DFT results

We ran LDA on GaAl$_{2}$N$_{3}$ (No. 44) (uniaxially strained by +1.5% along [001], zero transverse strain) and found that its calculated E$_{gap}$ is 3.2 eV. In experiments on GaAl2N3 (alloy, P63mc), the band gap is 4.87 eV (film, optical transmittance and reflectance).

When Heusler Co$_{2}$MnGa (under uniaxial strain of -0.8% in the [110] direction) is calculated with HSE06, the calculated E$_{gap}$ is 0.0 eV. When unstrained Co2MnGa (Fm-3m) is measured, the band gap is 0 eV (a metal, no gap).

When KAlTe$_{2}$ (No. 140) is calculated with GW (G0W0@r2SCAN), the calculated E$_{gap}$ is 3.0 eV.

We ran PBEsol on ordered In$_{2}$Sb$_{0.5}$As$_{2.5}$ (No. 44) (lattice fixed to that of In$_{4}$GaAs$_{5}$) and found that its calculated E$_{gap}$ is 0.0 eV.